In the lab, Bi2S1.5Te1.5 (alloy, R-3m) shows a band gap of 0.2 eV (ARPES at 10-80 K). Calculations on ordered Bi2S1.5Te1.5 (R3m) with HSE06 yield a theoretical VBM–CBM gap of 0.5 eV.

With PET-MAD-S 1.6 (machine-learned potential), we obtain for ordered Sc0.5In0.5N (P2/m) a G_Hill of 117.2 GPa and a polycrystalline Young's modulus (Hill) of 292.4 GPa.